First-principles data

MACE-MPA-0 (machine-learned potential) predicts that ordered In<sub>1.5</sub>Al<sub>0.5</sub>O<sub>3</sub> (space group Cm) (remark: without LO-TO splitting) has a highest zone-center phonon frequency of 671 cm-1.
SCAN predicts that Pd<sub>4</sub>Al<sub>3</sub>Pb (space group R3) (remark: doubtful: it includes the strain energy of another functional's geometry) has a formation energy of -0.7 eV/atom.
PBE gives a 2D sheet of HgSiCSe (both in-plane lattice constants changed by +1.5%) a density of states within about 0.2 eV of the Fermi level of 0.402 states/eV per atom, an energy relative to the unstrained cell of 3.876 meV/atom and a mean in-plane stress, positive in tension of 1.517 N/m.
LAK predicts that niobium monoarsenide (space group I4<sub>1</sub>md) (remark: without LO-TO splitting) has a highest zone-center phonon frequency of 261 cm-1. Measurements on it find a highest zone-centre phonon of 275 cm⁻¹ (body-centred tetragonal, non-centrosymmetric (C4v), single crystal, 300 K, Raman spectroscopy).
LDA gives CsCl-type IrAl (uniaxial [111] strain of -3%) (remark: doubtful) a density of states within about 0.2 eV of the Fermi level of 0.240 states/eV per atom.
HSE06@PBE predicts that moissanite-6H (carborundum) (applied [11-20]–[0001] shear of +1.8%) has a calculated smallest direct gap of 4.168 eV. Measurements on unstrained SiC (3C, F-43m) find a smallest direct gap of 6.0 eV (298 K).
HSE06 predicts that Fe<sub>6</sub>AlBiN<sub>2</sub> (space group Fm-3m) has a largest spin moment on one atom of 2.431 μB.
GLLB-SC gives TiSnS4 (space group P3m1) (at 1.5 GPa) a hole mass (harmonic mean over directions) of 0.700 m_e.
PBEsol gives InGa4AlN6 (space group Cm) a mean electron effective mass of 0.17 m_e.
WC predicts that PbSrHfZrO<sub>6</sub> (space group F-43m) has a volume of 14 Å³/atom.
SevenNet-0 (machine-learned potential) predicts that Na<sub>2</sub>PO<sub>8</sub>F (space group P3) (remark: doubtful) has a volume of 19 Å³/atom.
PBE predicts that a sheet of MoTe2 (+3.6% biaxial strain in its plane) has an electron affinity of 4.2 eV.
PBE gives ordered Ba<sub>0.5</sub>Ca<sub>0.5</sub>Si<sub>2</sub> (space group P-3m1) a density of states within about 0.2 eV of the Fermi level of 0.251 states/eV per atom, a shear modulus (Hill average) of 34.63 GPa, a Young's modulus (Hill average) of 85.97 GPa, an elastic constant C11 of 124.7 GPa, an elastic constant C12 of 46.34 GPa and an elastic constant C13 of 28.90 GPa.
PBEsol+U gives ordered PbHf<sub>0.5</sub>Ti<sub>0.5</sub>O<sub>3</sub> (space group P4mm) (under biaxial strain of +0.75% in the (100) plane) a mean electron effective mass of 0.32 m_e.
PET-OMat-S (machine-learned potential) gives Cs<sub>2</sub>Zn<sub>3</sub>GeAs<sub>4</sub> (space group C222) a bulk modulus of 27 GPa.
revPBE gives NiTiCl6 (space group R3) a net magnetic moment of 0.2 μB/atom.
HSE06 gives Ga<sub>2</sub>BAs<sub>3</sub> (space group P3m1) a calculated smallest direct gap of 0.765 eV.
PBEsol predicts that YSc<sub>2</sub>N<sub>3</sub> (space group P-3m1) (remark: without LO-TO splitting) has a highest zone-center phonon frequency of 616 cm-1.
PW91 gives LaRu<sub>4</sub>P<sub>12</sub> (space group Im-3) (remark: doubtful) a density of states within about 0.4 eV of the Fermi level of 0.178 states/eV per atom.
MACE-MPA-0 (machine-learned potential) gives K2TlCrF6 (space group Fm-3m) a volume of 19 Å³/atom.
PBE predicts that magnesium aluminium oxide (space group Imma) (under biaxial strain of -1.2% in the (010) plane) has a longest distance from O to its first shell of neighbours of 2.038 Å and a strain normal to the (010) plane of 0.685 %.
PET-OMat-S (machine-learned potential) gives AgAu<sub>4</sub>In (space group P-6m2) a volume of 19 Å³/atom.
PBEsol predicts that CsBaInP<sub>2</sub> (space group P-4m2) has a volume of 41 Å³/atom.
PBE gives TiRuO<sub>4</sub> (space group Cmmm) (under biaxial strain of -1.5% in the (100) plane) a density of states within about 0.2 eV of the Fermi level of 0.525 states/eV per atom, a spin polarisation near the Fermi level of -35.03 %, a largest spin moment on one atom of 0.702 μB, an energy relative to the unstrained cell of 8.971 meV/atom and a mean in-plane stress, positive in tension of -9.191 GPa.